Computed values

Calculations on AlGaB2N4 (Amm2) (+2% uniaxial strain along [001]) with LDA yield a conduction-band effective mass of 0.49 mₑ.
Calculations on L10 CuAu (#123) (+1% biaxial strain in the (001) plane, other dimensions held) with r2SCAN yield a softest optical mode frequency at q = 0 (negative if unstable) of 130.3 cm-1.
With PBE, we obtain for ZnMgO2 (#156) (-1.5% uniaxial strain along [11-20]) a conduction-band effective mass of 0.27 mₑ.
With rSCAN, we obtain for AlGa3P4 (#38) (at 4.5 GPa) a theoretical E_gap of 1.83 eV.
Calculations on a two-dimensional crystal of ZnMgAsCl with PBE (remark: doubtful) yield a valence band maximum below the vacuum level of 4.70 eV.
With PBE, we obtain for In3SbSe3Te3 (Cm) (remark: doubtful: it includes the strain energy of another functional's geometry) a formation energy from the elements of -0.30 eV atom⁻¹.
With revPBE, we obtain for Na3Li3Sb2 (P3m1) a theoretical E_gap of 0.98 eV.
With GFN1-xTB (tight binding), we obtain for beta-trisilicon tetranitride (+2.4% biaxial strain in the (0001) plane, other dimensions held) a strain energy of 18.58 meV atom⁻¹ and a mean biaxial stress (tension positive) of 10.41 GPa.
With PBEsol, we obtain for AlGaN2 (#166) (remark: without LO-TO splitting) a highest-frequency Γ mode without LO–TO splitting of 683 cm-1.
With vdW-DF-C09, we obtain for BiP3Se2Te4 (#44) (at 6 GPa) an average DOS within approximately ±0.2 eV of the Fermi level of 0.507 states/eV per atom.
With PBE, we obtain for rock salt vanadium(III) nitride (#225) a VRH Poisson's ratio of 0.287, a polycrystalline P-wave velocity of 9.251 km s⁻¹, a polycrystalline transverse sound velocity of 5.058 km s⁻¹ and an elastic-constant Debye temperature T_D of 813.3 K. When VN (Fm-3m) is measured, the Debye temperature is 420 K (B1, calorimetric, computed per mole of metal atoms, not per mole of all atoms, low-temperature specific heat). When VN (Fm-3m) is measured, the Poisson's ratio is 0.256 (film, VRH average of measured elastic constants).
With PBE+D3(BJ), we obtain for Mo3WS4Se4 (#156) (+2.4% biaxial strain in the (0001) plane) a strain energy of 15.69 meV atom⁻¹ and a mean biaxial stress (tension positive) of 5.595 GPa.
Calculations on Sn2ZnMnO6 (#146) with PET-OMat-S (machine-learned potential) (remark: without LO-TO splitting) yield a highest-frequency Γ mode without LO–TO splitting of 578 cm-1.
Calculations on HfNbCN (P4/mmm) (on the lattice of TiNbCN) with LDA+SOC yield an average DOS within approximately ±0.2 eV of the Fermi level of 0.302 states/eV per atom and a mean Fermi speed of 8.929 10⁵ m/s.
Calculations on cesium hexaiodostannate(IV) double perovskite (+1% uniaxial strain along [001]) with PBEsol (remark: without LO-TO splitting) yield a highest-frequency Γ mode without LO–TO splitting of 158 cm-1.
With PET-MAD-S 1.6 (machine-learned potential), we obtain for a two-dimensional crystal of Sn2Zr2SSe7 (+1.2% uniaxial strain in its plane, at right angles to a shortest lattice vector) a strain energy of 0.925 meV atom⁻¹ and a 2D uniaxial stress σ (positive in tension) of 0.599 N/m.
With PBEsol, we obtain for rubidium trifluorocadmate (RbCdF3) (#221) (on the lattice of RbMnF3) a theoretical E_gap of 3.14 eV.
With HSE06@PBE, we obtain for Al2CS (R3m) (-3% biaxial strain in the (0001) plane) a theoretical E_gap of 1.58 eV.
Calculations on In2GeHfO7 (#8) (+3% biaxial strain in the (001) plane) with PBEsol yield a d_max from Ge to its first coordination shell of 1.803 Å and a lattice strain Δd/d_0 of the (001) planes of -3.083 %.
With PBE, we obtain for Mg2PbSn2S5 (I4/mmm) (+1% biaxial strain in the (001) plane) a lattice strain Δd/d_0 of the (001) planes of -0.373 %.
Calculations on beta1-trinickel silicide with PBEsol (remark: without LO-TO splitting) yield a highest-frequency Γ mode without LO–TO splitting of 339 cm-1.
Calculations on MgCdSSe (P3m1) (-2.4% biaxial strain in the (10-10) plane) with PBE yield a theoretical E_gap of 1.36 eV.
Calculations on Sb2AlP2As (#156) with r2SCAN+D4 yield an average DOS within approximately ±0.2 eV of the Fermi level of 0.089 states/eV per atom.
Calculations on Mo3SSe4Te (#8) with PBE (remark: doubtful: it includes the strain energy of another functional's geometry) yield a formation energy from the elements of -0.58 eV atom⁻¹.